{"compound": "Hf₂ZrWN₆", "space_group": "Pmm2", "method": "r2SCAN meta-GGA", "rigidity modulus [GPa]": 121, "Young's modulus (Y) [GPa]": 317}
{"compound": "AgMg₂(PO₄)₂", "space_group": "P2₁/c", "method": "r2SCAN meta-GGA", "rigidity modulus [GPa]": 47, "Young's modulus (Y) [GPa]": 120}
{"compound": "Ba4Be4Si19", "space_group": "I-43m", "method": "r2SCAN meta-GGA", "rigidity modulus [GPa]": 68, "Young's modulus (Y) [GPa]": 157}
{"compound": "CaCl2F8", "space_group": "C2/c", "method": "r2SCAN meta-GGA", "rigidity modulus [GPa]": 9, "Young's modulus (Y) [GPa]": 24}
{"compound": "pyrochlore scandium disilicate", "method": "r2SCAN meta-GGA", "rigidity modulus [GPa]": 165, "Young's modulus (Y) [GPa]": 410, "expt.": "Sc2Si2O7 (beta (type C), C2/m): Young's modulus = 229 GPa (ceramic, 300 K, nanoindentation)"}
{"compound": "Fe₇Al₄Ge₆", "space_group": "Im-3m", "method": "r2SCAN meta-GGA", "rigidity modulus [GPa]": 75, "Young's modulus (Y) [GPa]": 190}
{"compound": "WP", "space_group": "I41md", "method": "r2SCAN meta-GGA", "rigidity modulus [GPa]": 129, "Young's modulus (Y) [GPa]": 332}
{"compound": "Ti2Te3", "space_group": "Pbcn", "method": "r2SCAN+rVV10", "rigidity modulus [GPa]": 34, "Young's modulus (Y) [GPa]": 86}
{"compound": "thallium(I) sulfide (Tl₂S)", "space_group": "P6₃/mmc", "method": "r2SCAN+rVV10", "rigidity modulus [GPa]": 8, "Young's modulus (Y) [GPa]": 21}
{"compound": "Ti3Mn5Al", "space_group": "Ama2", "method": "r2SCAN meta-GGA", "rigidity modulus [GPa]": 81, "Young's modulus (Y) [GPa]": 172}
{"compound": "MgCoCuSn", "space_group": "F-43m", "method": "r2SCAN meta-GGA", "rigidity modulus [GPa]": 48, "Young's modulus (Y) [GPa]": 121}
{"compound": "CrRh₄", "space_group": "R-3m", "method": "r2SCAN meta-GGA", "rigidity modulus [GPa]": 145, "Young's modulus (Y) [GPa]": 362}